[DFT-r2SCAN] MnHfF6 (Fm-3m): cell parameter a = 8.207 Å
[DFT-HSE06] YPt2Ga (10-10) surface (#194), film 11.3 angstroms in thickness: electronic density of states near the Fermi level (within about 0.2 eV) = 0.380 states/eV per atom
[DFT-HSE06] YPtAg2 (100) surface (#139), film 8.0 angstroms in thickness (remark: doubtful: it includes the strain energy of another functional's geometry): surface energy σ = 1.39 J m-2
[rVV10] Hf3TiS7Se (Cm), neutral Se-on-S antisite (site 3 of 7), 36-atom cell, from the pure elements: formation energy = 0.65 eV
[DFT-r2SCAN] Ag3Al (#123): electronic density of states near the Fermi level (within about 0.4 eV) = 0.253 states/eV per atom
[optB88-vdW] NaSbS2 (#12): theoretical bandgap energy = 1.04 eV [lab value: NaSbS2 (monoclinic, C2/c): band gap = 1.73 eV (powder, 300 K, UV-Vis diffuse reflectance)]
[DFT-PBEsol] YPd5Si (#123), neutral missing Si atom (VSi), 28 atoms per supercell: electronic density of states near the Fermi level (within about 0.4 eV) = 0.445 states/eV per atom
[DFT-r2SCAN] In4Al2P3Sb3 (#146): formation energy = -0.26 eV atom⁻¹
[DFT (LDA)] Y3Pt2Ni (#11), Sc-for-Y substitution (ScY) (next to 1 Ni and 6 Pt), sublattice concentration 1/12: electronic density of states near the Fermi level (within about 0.4 eV) = 0.654 states/eV per atom
[DFT-HSE06] SrY4In5 (#123) (remark: doubtful: it includes the strain energy of another functional's geometry): formation energy = -0.56 eV atom⁻¹
[DFT-PBEsol] ZrIrAs (#187): elastic stiffness c13 = 113.0 GPa, elastic stiffness c33 = 251.7 GPa, elastic stiffness c44 = 90.22 GPa, Voigt-Reuss-Hill Poisson ratio ν_VRH = 0.310, polycrystalline longitudinal elastic wave velocity vl = 5.073 km s⁻¹, polycrystalline transverse sound velocity = 2.663 km s⁻¹
[DFT-HSE06] Ba2IrCuO6 (#87), neutral H interstitial defect (H_i), 30 atoms per supercell (remark: not the ground state): cell spin magnetic moment = 11 Bohr magnetons, largest local magnetic moment (spin contribution) = 1.377 Bohr magnetons
[DFT (LDA)] WMoS2Te2 (#6): hole effective mass mh* harmonically averaged over directions = 0.858 m0
[MACE-MPA-0 (machine-learned potential)] Ba2Bi (#139), Pb-for-Bi substitution (PbBi), sublattice concentration 1/10: substitutional energy = 0.96 eV
[DFT-r2SCAN] PdNi4Cu3 (#13), Pt-for-Pd substitution (PtPd), sublattice concentration 1/4: electronic density of states near the Fermi level (within about 0.4 eV) = 0.859 states/eV per atom, cell spin magnetic moment = 11.1 Bohr magnetons, largest local magnetic moment (spin contribution) = 0.724 Bohr magnetons
[HISS] Cd4HgSeTe4 (Cm), (010) surface, 9.1 Å film: electron affinity (EA) = 3.81 eV